First-principles data

| formula | symmetry | case | method | result | observed |
|---|---|---|---|---|---|
| CuNaO3Zr | #63 | - | r2SCAN | volume 14.0 Å³/atom | - |
| CoF2Hg | #166 | two-up, two-down spin sequence | AM05 | net moment 0.00 μB/atom | - |
| bismuthinite (Bi2S3) | Pnma | at 4 GPa | B3PW91 | calculated band gap 2.16 eV | Bi2S3 (orthorhombic, Pnma) at ambient pressure: band gap = 1.3 eV |
| Cl2N3SSeV | #2 | - | rev-vdW-DF2 | volume 18.8 Å³/atom | - |